[PBEsol+D3] cristobalite-type boron phosphate: computed Eg^dir = 8.037 eV
[hybrid DFT (HSE06)] trigonal calcium magnesium nitride in P-3m1, no. 164, biaxial ε∥ = -2.4%, (0001) plane: computed Eg^dir = 3.445 eV; vs lab value: unstrained CaMg2N2 (P-3m1): band gap = 3.25 eV (powder, optical reflectance)
[HSE06@PBE] NaCl-type strontium oxide, (001) biaxial strain, ε∥ = +2.25%, ε⊥ = 0: computed Eg^dir = 5.092 eV; vs lab value: unstrained SrO (NaCl structure, Fm-3m): smallest direct gap = 5.79 eV (2 K, at X)
[DFT (PBE)] wurtzite aluminum nitride in P63mc, no. 186, biaxial ε∥ = +3%, (0001) plane: computed Eg^dir = 3.462 eV; vs lab value: unstrained AlN (wurtzite, P63mc): band gap = 6.2 eV (298 K)
[DFT (PBE)] cubic zinc sulphide, +1.5% uniaxial deformation along [111]: computed Eg^dir = 1.937 eV; vs lab value: ZnS (sphalerite, F-43m): band gap = 3.8 eV (p-type)
[GW (G0W0 from PBE)] rhombohedral sodium azide in R-3m, no. 166: computed Eg^dir = 7.752 eV
[hybrid DFT (HSE06)] cubic boron arsenide in F-43m, no. 216, biaxial ε∥ = +1.5%, (001) plane: computed Eg^dir = 3.901 eV; vs lab value: unstrained BAs (zinc blende, F-43m): smallest direct gap = 4.12 eV (300 K, spectroscopic ellipsometry)
[HSE06@PBE] rocksalt strontium sulfide, +3.6% uniaxial deformation along [111]: computed Eg^dir = 3.938 eV; vs lab value: unstrained SrS (NaCl structure, Fm-3m): smallest direct gap = 4.83 eV (2 K, at X)
[HSE06@PBE] magnesium metagermanate ilmenite, pressurized to 4 GPa: computed Eg^dir = 6.040 eV; vs lab value: MgGeO3 (Pbca) at ambient pressure: optical gap = 5.68 eV (polycrystal, 295 K, diffuse reflectance)
[DFT (PBE)] antifluorite sodium telluride, pressurized to 4 GPa: computed Eg^dir = 2.461 eV
[HSE06@PBE] tetragonal calcium carbide: computed Eg^dir = 3.759 eV
[GW (G0W0 from PBEsol)] cubic lithium antimonide: computed Eg^dir = 3.224 eV; vs lab value: Li3Sb (Fm-3m): smallest direct gap = 3.1 eV (film, optical)